Simulation summary

GFN1-xTB (tight binding) run on MoSSe (space group P3m1), -0.75% biaxial strain in the (0001) plane (remark: doubtful: it relaxed to a cell whose proportions differ from the given one's by over 8%) finished: V/N = 18.8 A^3/atom
DFT-LDA run on orthorhombic LiRh4Au2Cd (space group #47) finished: V/N = 14.6 A^3/atom
PBE+D3 run on soda niter (NaNO3), -2.4% biaxial strain in the (0001) plane finished: V/N = 12.4 A^3/atom [experiment: unstrained NaNO3 (R-3c): volume = 12.69 Å³/atom (diffraction)]
GGA-PBEsol run on Ni2In-type Co2Ge, at 4.5 GPa finished: V/N = 11.0 A^3/atom
PET-OMAD-S (machine-learned potential) run on InAlO3 (space group P63/mmc), +1.5% biaxial strain in the (0001) plane finished: V/N = 11.1 A^3/atom
GFN1-xTB (tight binding) run on rutile TiO2 (space group P42/mnm) finished: V/N = 9.3 A^3/atom [experiment: volume = 10.41 Å³/atom (diffraction)]
GGA-PBEsol run on hexagonal TiMo3N4 (space group #187), +1.6% uniaxial strain along [11-20] finished: V/N = 9.8 A^3/atom
AM05 run on trigonal TaSiC2 (space group #156) finished: V/N = 12.2 A^3/atom
MACE-MPA-0 (machine-learned potential) run on monoclinic Zn6GaAl3O12 (space group #8), +1% uniaxial strain along [001] finished: V/N = 11.1 A^3/atom
MACE-MPA-0 (machine-learned potential) run on orthorhombic BaPbHf2O6 (space group #38) finished: V/N = 14.8 A^3/atom
SevenNet-l3i5 (machine-learned potential) run on hexagonal Mn3Ni3AsP2 (space group #174) (remark: not the ground state) finished: V/N = 11.9 A^3/atom
GGA-PBEsol run on EuGaAl3 (space group I-4m2), -1% biaxial strain in the (001) plane finished: V/N = 20.1 A^3/atom
DFT-LDA run on SnO2 (space group P6222), at 6 GPa finished: V/N = 17.6 A^3/atom [experiment: SnO2 (P42/mnm) at ambient pressure: volume = 11.91 Å³/atom (diffraction)]
SCAN run on rutile IrO2, +2% uniaxial strain along [001] finished: V/N = 10.7 A^3/atom [experiment: unstrained IrO2 (P42/mnm): volume = 10.68 Å³/atom (diffraction)]
GGA-PBEsol run on monoclinic SnMgGe2N4 (space group #8) finished: V/N = 13.3 A^3/atom
SevenNet-0+D3(BJ) (machine-learned potential) run on monoclinic Sc5AlN6 (space group #12), +0.5% uniaxial strain along [100] finished: V/N = 10.7 A^3/atom
MACE-MPA-0 (machine-learned potential) run on hexagonal Ru5Ir (space group #187) finished: V/N = 13.9 A^3/atom
GGA-PBEsol run on L12 Ni3Mn finished: V/N = 10.8 A^3/atom [experiment: volume = 11.60 Å³/atom (diffraction)]
GGA-PBEsol run on monoclinic HfMo4N5 (space group #12) finished: V/N = 10.3 A^3/atom
GGA-PBEsol run on cubic Mg2Pb (space group #225), +0.75% biaxial strain in the (001) plane finished: V/N = 27.3 A^3/atom [experiment: unstrained Mg2Pb (Fm-3m): volume = 26.38 Å³/atom (293 K, diffraction)]
rev-vdW-DF2 run on InB3N4 (space group Pmm2) finished: V/N = 10.7 A^3/atom
GGA-PBEsol run on tetragonal AgAuO (space group #123), at 2.5 GPa finished: V/N = 15.2 A^3/atom
GGA-PBE run on monoclinic Ag4PdAuSn2 (space group #6) finished: V/N = 19.1 A^3/atom
GGA-PBE run on orthorhombic Hf2ZrGeO8 (space group #38) finished: V/N = 11.2 A^3/atom
PET-MAD-S 1.6 (machine-learned potential) run on gamma-WO3 finished: V/N = 13.5 A^3/atom [experiment: volume = 13.24 Å³/atom (diffraction)]
GGA-PBE run on cubic Cs2KAsI6 (space group #225) finished: V/N = 49.5 A^3/atom
PBE+U run on monoclinic Li2Ti2MnO7 (space group #11) finished: V/N = 10.9 A^3/atom
PET-OMat-S (machine-learned potential) run on tetragonal HfNbC2 (space group #123) finished: V/N = 11.9 A^3/atom
GGA-PBE run on Nb (space group Im-3m) finished: V/N = 18.1 A^3/atom [experiment: volume = 17.98 Å³/atom (diffraction)]
GFN1-xTB (tight binding) run on SnSi3Ge4 (space group P-43m), -2.25% biaxial strain in the (111) plane finished: V/N = 23.4 A^3/atom
SevenNet-l3i5 (machine-learned potential) run on triclinic Al2SnO5 (space group #2), +1.6% biaxial strain in the (001) plane finished: V/N = 11.1 A^3/atom
PBE+D3(BJ) run on rhombohedral NaHF2 (space group #166), -3.6% uniaxial strain along [0001] finished: V/N = 12.3 A^3/atom [experiment: unstrained NaHF2 (R-3m): volume = 11.98 Å³/atom (diffraction)]